Simulation summary

compound & space group & case & theory & remark & result & observed \\
\hline
cubic BaSnO3 & - & - & PET-OMat-S (machine-learned potential) & - & volume per atom 14.7 Å^3/atom & volume 13.87 Å³/atom (diffraction) \\
TiV2NbO8 & Cmmm & - & r²SCAN & - & volume per atom 10.5 Å^3/atom & - \\
Nb2W5 & C2/m & +1% uniaxial strain along [100] & PBEsol & - & longest Nb–neighbour distance in the first coordination sphere 2.795 Å; mean lateral strain ε_lat -0.315 % & - \\
WAl5 & P6322 & - & WC & - & density of states within about 0.4 eV of the Fermi energy 0.173 states/eV per atom & - \\
InGa3P4 & P-4m2 & - & GFN1-xTB (tight binding) & - & compression modulus 72 GPa & - \\
SnGeS2Se2 & Pm, no. 6 & +2.4% uniaxial deformation along [001] & PBE+D3(BJ) & - & longest Se–neighbour distance in the first coordination sphere 2.706 Å; mean lateral strain ε_lat -0.754 % & - \\
perovskite-type GdRh3B & - & -2.4% uniaxial deformation along [001] & PBEsol & - & crystal density 11.11 g/cm3; mean NN distance 2.234 Å; smallest first-neighbour distance of rhodium 2.032 Å; longest Rh–neighbour distance in the first coordination sphere 2.094 Å; mean lateral strain ε_lat 0.609 % & - \\
antifluorite Na2S & Fm-3m, no. 225 & -1.6% equibiaxial strain in (001) & PET-OMat-S (machine-learned potential) & - & strain energy Es 1.998 meV atom⁻¹; half-trace of the in-plane stress tensor (compression negative) -0.901 GPa & - \\
LiI & Fm-3m, no. 225 & - & r²SCAN+SOC & - & volume per atom 27.3 Å^3/atom & volume 27.00 Å³/atom (diffraction) \\
Hg3AsSe4I & - & sheet, +2% biaxial strain in its plane & HSE06@PBE & doubtful & ionization energy 6.30 eV & - \\
W2C & Pbcn & -1.6% uniaxial strain along [001] & PET-OMat-S (machine-learned potential) & - & strain energy Es 3.359 meV atom⁻¹; uniaxial stress σ (positive in tension) -5.404 GPa & - \\
AuScCl4 & C2/m, no. 12 & - & LDA & - & hole eff. mass (directional harmonic avg.) 1.685 m_0 & - \\
OsGe & P213 & +1.6% biaxial strain in the (111) plane & PET-OMAD-S+D3(BJ) (machine-learned potential) & - & lowest zone-center optical phonon frequency (negative if imaginary) 97.52 cm^-1 & - \\
nickeline (NiAs) & - & - & PBE & without LO-TO splitting & highest-frequency Γ mode without LO–TO splitting 283 cm^-1 & - \\
GeSi3 & R3m & +3% biaxial strain in the (0001) plane, other dimensions held & PET-OMat-S (machine-learned potential) & - & strain energy Es 22.77 meV atom⁻¹; half-trace of the in-plane stress tensor (compression negative) 5.439 GPa & - \\
In2AlAs2Sb & Imm2 & - & AM05 & - & heat of formation -0.20 eV/atom & - \\
Fe2Pt3Pd3 & P4mm, no. 99 & +2.4% equibiaxial strain in (001) & PBEsol & - & εzz (z normal to the (001) plane) -3.056 % & - \\
RuCo3Si8 & Cmmm, no. 65 & under an applied pressure of 2.5 GPa & PBEsol & - & density of states within about 0.4 eV of the Fermi energy 0.407 states/eV per atom & - \\
MgZnO2 & R3m, no. 160 & +1.2% equibiaxial strain in (0001) & PBEsol & - & total (electronic + ionic) dielectric constant 7.8 & - \\
TiAl3N4 & P-43m & - & SevenNet-l3i5 (machine-learned potential) & - & longitudinal sound speed in the polycrystalline material 8.512 km/s; polycrystalline transverse sound velocity 4.563 km/s; Debye temperature ΘD from the average sound velocity 678.2 K & - \\
InBN2 & R3, no. 146 & - & LDA & - & volume per atom 12.0 Å^3/atom & - \\
CdCl2-type NiCl2 & R-3m, no. 166 & -1.5% equibiaxial strain in (0001) & LDA & without LO-TO splitting & highest-frequency Γ mode without LO–TO splitting 284 cm^-1 & - \\
Hg2SSe & P3m1, no. 156 & -1.5% equibiaxial strain in (0001) & PET-OMat-S (machine-learned potential) & - & lowest zone-center optical phonon frequency (negative if imaginary) 23.91 cm^-1 & - \\
strontiofluorite (SrF2) & - & - & PBE & - & crystal density 4.170 g/cm3; mean NN distance 2.533 Å; cell parameter a 5.849 Å; ⟨dNN⟩ (Sr site, 8-fold coordination) 2.533 Å & density 4.24 g/cm³ (fluorite), a = 5.798 Å (298 K) \\
HfFe6Ge6 & P6/mmm, no. 191 & non-spin-polarized & PBE & doubtful: it includes the strain energy of another functional's geometry & ΔE relative to the FM-initialized calculation 166.6 meV per Fe atom & - \\
SbVS4 & P-6m2, no. 187 & - & r²SCAN+rVV10 & - & magnetization M 0.17 μ_B/atom & - \\
Y2ScInN4 & P4mm, no. 99 & - & LDA & doubtful: the gap is so narrow that the bands may be inverted & effective mass of electrons 0.18 m_0 & - \\
Lu & Fm-3m & - & PBEsol & - & crystal density 10.54 g/cm3; cell parameter a 4.795 Å & Lu (hexagonal, P63/mmc): density 9.84 g/cm³ (298 K) \\
VMnNiSn & F-43m, no. 216 & under an applied pressure of 16 GPa & LDA (VWN) & - & density of states within about 0.2 eV of the Fermi energy 1.555 states/eV per atom; average band velocity magnitude at EF 1.793 10⁵ m/s; maximum atom-resolved spin moment 0.000 Bohr magnetons & - \\
Ta2O5 & I4/mmm, no. 139 & - & PBEsol & - & lowest zone-center optical phonon frequency (negative if imaginary) -176.9 cm^-1; mean high-frequency relative permittivity 4.195; n_avg (long-wavelength limit, mean over directions) 2.048 & Ta2O5 (phase not stated): electronic permittivity 4.84 (from refractive index squared), refractive index 2.28 (at 400 nm) \\
GeSi2O6 & C2, no. 5 & +1.6% equibiaxial strain in (001) & rigid-ion Morse (force field) & - & strain energy Es 1.593 meV atom⁻¹; half-trace of the in-plane stress tensor (compression negative) 1.126 GPa & - \\
GaScN2 & P3m1, no. 156 & - & B3LYP & - & calculated lowest direct bandgap 3.119 eV & - \\